HSE06 gives V<sub>2</sub>CGe MAX phase an atomic volume of 11.5 Å3/atom.
CAM-B3LYP predicts that BiHBr2 (P63/mmc) (on the lattice of YHBr2) has a calculated band gap of 3.62 eV.
TM predicts that GaAlNP (R3m, rhombohedral) (under biaxial strain of +1% in the (0001) plane) has a calculated band gap of 0.00 eV.
LDA gives SiGe5N8 (Cc) a calculated band gap of 2.95 eV.
HSE06 gives Mg2Rh3In (Cmmm) (remark: without LO-TO splitting) a top zone-centre optical mode of 309 cm^-1.
PET-MAD-S 1.6 (machine-learned potential) predicts that GaAlB<sub>2</sub>Sb<sub>4</sub> (Cm, monoclinic) has a lowest optical-branch frequency at the BZ center (negative for an imaginary mode) of 61.08 cm^-1.
HSE06 gives InGaS<sub>2</sub>Se (Cm, monoclinic) (under biaxial strain of +2.25% in the (001) plane) an atomic volume of 26.3 Å3/atom.
M06 predicts that CdHfN<sub>2</sub> (R-3m, rhombohedral) (with the lattice vectors of MgHfN<sub>2</sub>) has a calculated band gap of 3.86 eV.
MS-PBEl predicts that NBrCl (P-1, triclinic) (remark: doubtful: it includes the strain energy of another functional's geometry) has a formation enthalpy of 0.00 eV/atom.
HSE06 predicts that ZrNH (F-43m, cubic) has an atomic volume of 10.3 Å3/atom.
PBEsol gives La<sub>2</sub>ZrNbGe<sub>2</sub> (Immm, orthorhombic) an elastic-constant Debye temperature T<sub>D</sub> of 232.4 K.
AM05 predicts that La<sub>2</sub>NiIr (Cm, monoclinic) has an atomic volume of 26.9 Å3/atom.
LDA gives rocksaline MgMoN<sub>2</sub> an atomic volume of 9.3 Å3/atom. As measured, it has a volume of 9.68 Å³/atom (298 K, diffraction).
r²SCAN predicts that ordered In<sub>0.5</sub>Ga<sub>0.5</sub>N (P3m1, trigonal) (-3% uniaxial deformation along [0001]) has a strain-induced change in total energy of 10.34 meV per atom and a longitudinal stress in uniaxial tension (+) or compression (−) of -7.696 GPa.
r²SCAN predicts that MgZrIrRh (F-43m, cubic) (with the lattice vectors of MgTiIrRh) has an average nearest-neighbor distance of 2.662 Å and a mean distance between the zirconium site and the 8 closest atoms of 2.662 Å.
r²SCAN gives RhPdCuAl (F-43m, cubic) (pressurized to 3 GPa) a calculated band gap of 0.00 eV.